Simulation summary

HSE06 predicts that In3Ga3As4Sb2 (P3m1) has a computed Eg of 0.00 eV.
PBEsol predicts that magnesium metavanadate (MgV₂O₆) (C2/m, #12) (ε_biax = -2.4% in the (010) plane) has a strain energy of 4.565 meV per atom and a mean in-plane stress σ∥ (positive = tensile) of -2.268 GPa.
rVV10 gives TiTaCu (P4/nmm, #129) (pressurized to 9 GPa) a cell volume per atom of 15.1 A^3/atom.
MACE-MPA-0 (machine-learned potential) predicts that Mg₄Au₄GaHg₃ (P4̄3m, #215) (remark: without LO-TO splitting) has a highest Γ-point phonon frequency of 203 cm^-1.
LDA predicts that A7 antimony (ε_biax = +0.5% in the (112̄0) plane) has a strain energy of 0.377 meV per atom and a mean in-plane stress σ∥ (positive = tensile) of 0.414 GPa.
PBEsol predicts that stannite Ag₂ZnGeSe₄ has an E_f of -0.26 eV atom⁻¹.
LDA gives GaBiS (C2/m, #12) a cell volume per atom of 25.5 A^3/atom.
r²SCAN predicts that β-NaFeO2-type zinc germanium nitride has a cell volume per atom of 11.3 A^3/atom. In experiments on it, the volume is 11.40 Å³/atom (diffraction).
PBEsol predicts that BaCuGa (P4/nmm, #129) (at the lattice parameters of BaPdGa) has a mean density of states in a window of roughly ±0.2 eV centred on EF of 0.920 states/eV per atom, a direction-averaged Drude plasma frequency of 3.175 eV, a basal-plane Drude plasma energy ħω_p of 3.674 eV, an ωp ∥ c of 1.806 eV, a (ρλ)_avg over directions of 16.90 10⁻¹⁶ Ω m² and a basal-plane ρλ of 12.88 10⁻¹⁶ Ω m².
HSE06 gives BaAg2SiSe4 (I-42m) (+1.5% biaxial strain in the (001) plane, other dimensions held) (remark: without LO-TO splitting) a highest Γ-point phonon frequency of 409 cm^-1.
r²SCAN+D3(BJ) predicts that As₄O₂Se₃S (P1, #1) has an electron effective mass m* of 0.20 m_e.
MACE-MPA-0 (machine-learned potential) gives Ba2SbBr (P4/mmm) a bulk modulus B0 of 25 GPa.